Ba3Hf2SnO9 (space group #194) by r2SCAN → formation enthalpy -3.2 eV/atom
CsH (space group Cmme) by r2SCAN → ρ 2.67 g/cc, decomposition energy ΔE_d (compound minus competing phases) 50 meV/atom, E_coh 1.72 eV/atom; vs measured: CsH (Fm-3m): cohesive energy 82.7 kcal/mol (298 K); CsH (rock salt, Fm-3m): density 3.42 g/cm³ (direct determination)
chalcopyrite GaSb0.5As0.5 by an optimally tuned hybrid (PBE-based) → tuned short-range Hartree–Fock exchange fraction 25.1 %, Wannier spread Ω of the orbital used for tuning 4.71 Å²
SrNiRuO6 (space group #149) by r²SCAN+U → computed energy gap 0.2 eV
ordered Ta0.5Nb0.5Co2In (space group #123) by r2SCAN → largest atomic magnetic moment 1.22 Bohr magnetons, magnetisation μ_0M 0.40 T, absolute value of the spin polarization at E_F 98 %, energy of the lowest non-ferromagnetic order relative to the ferromagnetic state 98 meV per magnetic atom
Na2Co3Al2O9 (space group #12) by r²SCAN+U (remark: the magnetic order is undecided) → net magnetization 0.1 Bohr magnetons per atom
LiMnAs (space group #93) by r2SCAN → ρ 4.22 g/cc, decomposition energy ΔE_d (compound minus competing phases) 31 meV/atom, E_coh 3.24 eV/atom; vs measured: LiMnAs (LiMnP type, P4/nmm): density 4.02 g/cm³ (measured density)
Ho4Ni2InGe4 (space group C2/m) by r2SCAN (remark: 4f moments left out) → net magnetization 0.0 Bohr magnetons per atom
Sr2(SeO3)(SeO4) (space group #4) by r2SCAN → ρ 4.38 g/cc, decomposition energy ΔE_d (compound minus competing phases) 17 meV/atom, E_coh 4.52 eV/atom
NaWSbO6 (space group #7) by r2SCAN → ρ 6.44 g/cc, E_coh 5.16 eV/atom
LiSrAs (space group #187) by HSEsol → V/N 23 Å3/atom; vs measured: LiSrAs (Pnma): volume 23.13 Å³/atom (295 K, diffraction)
ZrNbTc2 (space group Fm-3m) by r2SCAN → V/N 17 Å3/atom
ZnMn2N2 (space group P63/mmc) by r2SCAN → largest atomic magnetic moment 3.62 Bohr magnetons, magnetisation μ_0M 0.00 T, energy of the lowest non-ferromagnetic order relative to the ferromagnetic state -521.1 meV per magnetic atom
GeF2 (space group Pnma) by r²SCAN+rVV10 → V/N 15 Å3/atom; vs measured: GeF2 (P212121): volume 16.73 Å³/atom (diffraction)
NaMo3S3 (space group #176) by r2SCAN → formation enthalpy -0.9 eV/atom
CeYNi2P2 (space group #164) by r2SCAN → largest atomic magnetic moment 0.67 Bohr magnetons, magnetisation μ_0M 0.10 T, absolute value of the spin polarization at E_F 15 %, energy of the lowest non-ferromagnetic order relative to the ferromagnetic state 5 meV per magnetic atom